rubidium gadolinium sulfide (RbGdS2) [R-3m, #166]; r²SCAN+rVV10; crystallographic density D_x 4.62 g cm⁻³; decomposition energy ΔE_d (compound minus competing phases) -184 meV per atom; atomization energy per atom 4.96 eV per atom
Li3Ga4 intermetallic [P-4m2, #115]; r2SCAN; formation enthalpy -0.35 eV per atom
PbYCuTe2Se [Cmcm, #63]; r2SCAN; crystallographic density D_x 7.05 g cm⁻³; atomization energy per atom 3.95 eV per atom
ZrICl [P3m1]; r²SCAN+rVV10; net magnetic moment μ 0.00 μB/atom
Pd2HgPb2Bi intermetallic [Fmm2, #42]; PBEsol with the coupling to phonons; Sommerfeld constant γ 7.69 mJ/(mol K²)
scandium niobium carbide (ScNbC2) [R-3m, #166]; r2SCAN; imaginary part of the interband dielectric function averaged over 800–2500 nm 27.4; average C_abs/V of a small sphere in water (λ = 700–1350 nm) 6.1 μm² per μm³; average C_abs/V of a small sphere in water (λ = 400–700 nm) 16.7 μm² per μm³
zinc indium iodide (ZnIn2I4) [P21, #4]; HSE06; calculated smallest direct band-gap energy E_g,dir 2.97 eV; calculated E_g (with SOC) 2.89 eV
AsTeI [P3m1, #156]; HSE06; calculated smallest direct band-gap energy E_g,dir 1.55 eV
Li2Cu3Be intermetallic [P4/mmm, #123]; anisotropic Eliashberg theory in PBEsol; T_c obtained by solving the anisotropic Eliashberg equations 0.0 K
lithium cadmium antimonide (Li4CdSb2) [R3m, #160]; r²SCAN+rVV10; net magnetic moment μ 0.00 μB/atom
NaSi2N3 [Cmc21, #36]; r2SCAN; calculated band gap 4.94 eV
Mn3Pd3Si2As [P-62m, #189]; r2SCAN; maximum atomic magnetic moment μ_max 3.74 μB; magnetisation μ_0M 0.89 T; spin polarization ratio at the Fermi energy (absolute value) 46 %; energetic preference for ferromagnetism over the lowest-lying alternative ordering 72 meV per magnetic atom
Sr2IrAl intermetallic [R3m, #160]; r2SCAN; net magnetic moment μ 0.00 μB/atom
barium palladium germanide (Ba2PdGe3) [P6/mmm, #191]; r²SCAN, from the optical spectrum; plasma frequency ω_p of the free electrons 2.53 eV
niobium selenide (NbSe2) [Fd-3m, #227]; r2SCAN; V/N 22.6 Å³/atom; vs measured: NbSe2 (P-6m2): volume = 21.56 Å³/atom (diffraction)
Cd3TeO6 [R-3]; r²SCAN+rVV10; formation enthalpy -1.37 eV per atom
K3RhH6F12 [R-3, #148]; r²SCAN+rVV10; formation enthalpy -2.15 eV per atom
C14 ScRu2; r2SCAN; net magnetic moment μ 0.00 μB/atom
cubic NbC; isotropic Eliashberg theory in r²SCAN; superconducting T_c within the isotropic approximation to Eliashberg theory 16.3 K; vs measured: superconducting temperature = 10.5 K (whiskers)
K2HgP2O7 [C2/c, #15]; HSE06; calculated band gap 4.26 eV
LiBrO3·H2O [P1]; rev-vdW-DF2; formation enthalpy -0.81 eV per atom
Y2PPo [R-3m, #166]; r2SCAN; room-temperature resistivity 33.3 μΩ cm
Th3PtCd5 intermetallic [P-6, #174]; r2SCAN; net magnetic moment μ 0.00 μB/atom
zinc iron oxide (ZnFe6O7) [R-3, #148]; harmonic phonons (r²SCAN+U, with PBEsol+U's Born charges); lowest optical phonon frequency at Γ from r2SCAN+U (negative if imaginary) 147 cm^-1; max. phonon frequency at q = 0 (r2SCAN+U, without NAC) 480 cm^-1; wavenumber of the softest cell-doubling mode from r²SCAN+U (negative when imaginary) 99 cm^-1; r2SCAN+U most negative phonon frequency (0 if no imaginary modes) 0 cm^-1; maximum phonon frequency ω_max calculated with r²SCAN+U 549 cm^-1; average vibrational frequency from r2SCAN with a Hubbard U correction 286 cm^-1
GaGeTe [R-3m, #166]; r²SCAN+rVV10; static dielectric constant κ 12.0
LiMoF4 [Cmmm]; harmonic phonons (r²SCAN+U, with PBE+U's Born charges); lowest optical phonon frequency at Γ from r2SCAN+U (negative if imaginary) 53 cm^-1; max. phonon frequency at q = 0 (r2SCAN+U, without NAC) 541 cm^-1; wavenumber of the softest cell-doubling mode from r²SCAN+U (negative when imaginary) 64 cm^-1; r2SCAN+U most negative phonon frequency (0 if no imaginary modes) 0 cm^-1; maximum phonon frequency ω_max calculated with r²SCAN+U 607 cm^-1; average vibrational frequency from r2SCAN with a Hubbard U correction 289 cm^-1
thallium molybdenum sulfide (TlMo2S4) [P-3m1, #164]; r2SCAN; formation enthalpy -0.80 eV per atom
lithium gallium titanium oxide (LiGaTiO4) [P4122, #91]; r2SCAN; crystallographic density D_x 4.46 g cm⁻³; decomposition energy ΔE_d (compound minus competing phases) 9 meV per atom; atomization energy per atom 5.62 eV per atom
Mg2Ir2SbAs [P-4m2]; r2SCAN; crystallographic density D_x 9.24 g cm⁻³; decomposition energy ΔE_d (compound minus competing phases) 166 meV per atom; atomization energy per atom 4.22 eV per atom; N(E_F) 0.61 per eV per atom
sodium barium cobalt hydride (NaBaCoH6) [F-43m, #216]; PBEsol; formation enthalpy -0.43 eV per atom
Sr3Sc2O5I2 [Cmcm, #63]; r²SCAN+rVV10; V/N 19.6 Å³/atom
LaPS4 [I41/acd, #142]; r²SCAN+rVV10; static dielectric constant κ 9.5